Computed values

Crystal; Symmetry; System; Theory; Result; experiment
tetragonal Cu2MgSnTe4; I-4; temperature: 300; r2SCAN+rVV10; c-axis phonon thermal conductivity κ_ph at T = 300 K (Boltzmann transport equation, r²SCAN meta-GGA) 6.30 W/(m·K); -
AgZn2InTe4; I-4; temperature: 300; r2SCAN; "c-axis phonon thermal conductivity κ_ph at T = 300 K (Boltzmann transport equation, r²SCAN meta-GGA) 3.62 W/(m·K); relative increase in r²SCAN κ_lat at T = 300 K on removing phonon-isotope scattering 0.85 %"; -
orthorhombic Be2MgTe3; Cmc2_1; temperature: 300; r2SCAN; c-axis phonon thermal conductivity κ_ph at T = 300 K (Boltzmann transport equation, r²SCAN meta-GGA) 18.43 W/(m·K); -
stannite-type CdCu2SiTe4; -; temperature: 300, grain: 50; r2SCAN; c-axis phonon thermal conductivity κ_ph at T = 300 K (Boltzmann transport equation, r²SCAN meta-GGA) 4.11 W/(m·K); -
orthorhombic S3SbSc; Pnma; temperature: 300; r2SCAN+rVV10; c-axis phonon thermal conductivity κ_ph at T = 300 K (Boltzmann transport equation, r²SCAN meta-GGA) 1.12 W/(m·K); -
trigonal HgO4Y2; P-3m1; temperature: 300; r2SCAN; c-axis phonon thermal conductivity κ_ph at T = 300 K (Boltzmann transport equation, r²SCAN meta-GGA) 5.87 W/(m·K); -
orthorhombic CuInMgTe3; C222_1; temperature: 300; r2SCAN; c-axis phonon thermal conductivity κ_ph at T = 300 K (Boltzmann transport equation, r²SCAN meta-GGA) 7.17 W/(m·K); -
orthorhombic O3SrZn2; Cmc2_1; temperature: 300; r2SCAN; c-axis phonon thermal conductivity κ_ph at T = 300 K (Boltzmann transport equation, r²SCAN meta-GGA) 5.21 W/(m·K); -
LaSc3Te6; C2; temperature: 300; r2SCAN; c-axis phonon thermal conductivity κ_ph at T = 300 K (Boltzmann transport equation, r²SCAN meta-GGA) 1.87 W/(m·K); -
Al2WO6; P42/mnm; temperature: 300; r2SCAN; c-axis phonon thermal conductivity κ_ph at T = 300 K (Boltzmann transport equation, r²SCAN meta-GGA) 12.35 W/(m·K); -
orthorhombic Cu2MgS2Se2Si; Pmn2_1; temperature: 300; r2SCAN; c-axis phonon thermal conductivity κ_ph at T = 300 K (Boltzmann transport equation, r²SCAN meta-GGA) 4.02 W/(m·K); -
orthorhombic Al2GaN3; Cmc2_1; temperature: 300; r2SCAN; c-axis phonon thermal conductivity κ_ph at T = 300 K (Boltzmann transport equation, r²SCAN meta-GGA) 117.04 W/(m·K); -
orthorhombic magnesium silicon nitride; Pna2_1; temperature: 300, grain: 1000; r2SCAN; c-axis phonon thermal conductivity κ_ph at T = 300 K (Boltzmann transport equation, r²SCAN meta-GGA) 60.42 W/(m·K); thermal conductivity 23 W/(m K) (polycrystal, 300 K)
orthorhombic MgSe3Zn2; Cmc2_1; temperature: 300, grain: 20; r2SCAN; c-axis phonon thermal conductivity κ_ph at T = 300 K (Boltzmann transport equation, r²SCAN meta-GGA) 13.40 W/(m·K); MgSe3Zn2 (alloy, P63mc): thermal conductivity 2.287 W/(m K) (295 K, photopyroelectric calorimetry)
stannite CuGaSe4Zn2; -; -; r2SCAN; c-axis phonon thermal conductivity κ_ph at T = 300 K (Boltzmann transport equation, r²SCAN meta-GGA) 9.94 W/(m·K); -
chalcopyrite copper aluminium diselenide; I-42d; temperature: 300, grain: 1; r2SCAN; c-axis phonon thermal conductivity κ_ph at T = 300 K (Boltzmann transport equation, r²SCAN meta-GGA) 6.13 W/(m·K); -